{"compound": "In2YAlN4", "space_group": "P3m1", "method": "HSE06@PBE", "calculated energy band gap [eV]": 1.77}
{"compound": "In2AlP3", "space_group": "Imm2", "method": "DFT-PBE", "calculated energy band gap [eV]": 1.13}
{"compound": "beta-CuI", "space_group": "P63mc", "method": "vdW-DF-cx", "calculated energy band gap [eV]": 1.20, "experimental value": "CuI (γ, F-43m): band gap = 3.1 eV (direct)"}
{"compound": "Tl2TeCl6", "space_group": "Fm-3m", "system": "under uniaxial strain of -1% in the [001] direction", "method": "PBE0@PBE", "calculated energy band gap [eV]": 3.65}
{"compound": "In2GaN3", "space_group": "P-3m1", "method": "GW (G₀W₀@PBEsol)", "calculated energy band gap [eV]": 1.32}
{"compound": "ordered Ti0.5Zr0.5O2", "space_group": "Pmmn", "system": "in the HfZrO4 lattice", "method": "GW (G₀W₀@PBEsol)", "calculated energy band gap [eV]": 3.41, "experimental value": "unstrained Ti0.5Zr0.5O2 (alloy, Pbcn): band gap = 3.65 eV (diffuse reflectance at room temperature)"}
{"compound": "zinc-blende AlP", "space_group": "F-43m", "system": "(110)-plane biaxial strain: -0.8%", "method": "PBE0", "calculated energy band gap [eV]": 3.02, "experimental value": "unstrained AlP (F-43m): band gap = 2.5 eV (0 K)"}
{"compound": "NaGe5", "space_group": "P-421m", "system": "under uniaxial strain of -2% in the [110] direction", "method": "r²SCAN+rVV10", "calculated energy band gap [eV]": 0.00}
{"compound": "zinc-blende AlN", "system": "under uniaxial strain of +0.75% in the [111] direction", "method": "PBE+D4", "calculated energy band gap [eV]": 3.29, "experimental value": "unstrained AlN (zincblende, F-43m): band gap = 5.4 eV (indirect)"}
{"compound": "YScAlN3", "space_group": "P3m1", "method": "DFT-PBE", "calculated energy band gap [eV]": 0.36}
{"compound": "ZrSnS3Se", "space_group": "P3m1", "system": "at 6 GPa", "method": "PBE+D3(BJ)", "calculated energy band gap [eV]": 0.19}
{"compound": "α-LiGaO2", "method": "HSE06@PBE", "calculated energy band gap [eV]": 5.74, "experimental value": "LiGaO2 (orthorhombic, Pna21): band gap = 5.6 eV"}
{"compound": "CdPbPSb", "space_group": "R3m", "method": "DFT-r2SCAN", "calculated energy band gap [eV]": 0.00}
{"compound": "TiPt3S4Se4", "space_group": "P2/m", "system": "in the ZrPt3S4Se4 lattice", "method": "rVV10", "calculated energy band gap [eV]": 0.00}
{"compound": "6H-ZnS", "space_group": "P63mc", "method": "WC", "calculated energy band gap [eV]": 2.08, "experimental value": "band gap = 3.84 eV (6H)"}
{"compound": "KCuO", "space_group": "I4/mmm", "method": "DFT-PBEsol", "calculated energy band gap [eV]": 1.26}
{"compound": "MgCdHF3", "space_group": "Cmcm", "method": "HSE06+D3(BJ)", "calculated energy band gap [eV]": 6.03}
{"compound": "Na2CdSnSe4", "space_group": "C2/m", "system": "(010)-plane biaxial strain: -2.25%", "method": "optB86b-vdW", "calculated energy band gap [eV]": 0.28}
{"compound": "ordered Ba0.5Ca0.5ZrO3", "space_group": "P4/mmm", "system": "at 5 GPa", "method": "DFT-PBEsol", "calculated energy band gap [eV]": 3.24}
{"compound": "RuIr", "space_group": "P-6m2", "system": "-3.6% biaxial strain in the (0001) plane, other dimensions held", "method": "DFT-PBEsol", "calculated energy band gap [eV]": 0.00}
{"compound": "Ge2SSe3", "space_group": "C2", "system": "-0.8% uniaxial strain along [001]", "method": "HSE06@PBE", "calculated energy band gap [eV]": 2.59}
{"compound": "MgPbO2", "space_group": "P4/nmm", "system": "under uniaxial strain of -1.6% in the [001] direction", "method": "HSE06@PBE", "calculated energy band gap [eV]": 2.84}
{"compound": "ordered W0.5Mo0.5S2", "space_group": "P-6m2", "method": "GW (G₀W₀@PBE)", "calculated energy band gap [eV]": 1.33, "experimental value": "W0.5Mo0.5S2 (alloy, P63/mmc): band gap = 1.4 eV (photoluminescence at ambient conditions)"}
{"compound": "ordered Al0.75Ga0.25P", "space_group": "P-43m", "system": "(111)-plane biaxial strain: +1.6%", "method": "GW (G₀W₀@PBEsol)", "calculated energy band gap [eV]": 2.10}
{"compound": "HfW2Si6", "space_group": "C2/m", "method": "TPSS", "calculated energy band gap [eV]": 0.00}
{"compound": "ZrPtS4", "system": "2D sheet, uniaxially strained in-plane by -2%, normal to a shortest lattice vector", "method": "DFT (LDA)", "calculated energy band gap [eV]": 0.53}
{"compound": "Cd2ZnTe3", "space_group": "P3m1", "system": "(0001)-plane biaxial strain: -3.6%", "method": "GW (G₀W₀@PBE)", "calculated energy band gap [eV]": 1.11}
{"compound": "SnSi2O6", "space_group": "C222", "system": "at 5 GPa", "method": "PBE0@PBE", "calculated energy band gap [eV]": 5.90}
{"compound": "Ge2ZrSnO6", "space_group": "I4mm", "system": "at 6 GPa", "method": "HSE06@PBE", "calculated energy band gap [eV]": 2.60}
{"compound": "ordered Ga0.5Al0.5N", "space_group": "R3m", "method": "GW (G₀W₀@PBEsol)", "calculated energy band gap [eV]": 3.87}
{"compound": "CsAsF6", "space_group": "R-3", "system": "on the lattice of CsSbF6", "method": "DFT-PBEsol", "calculated energy band gap [eV]": 4.84}
{"compound": "tausonite (SrTiO3)", "method": "DFT (LDA)", "calculated energy band gap [eV]": 1.85, "experimental value": "band gap = 3.25 eV (perovskite, ellipsometry)"}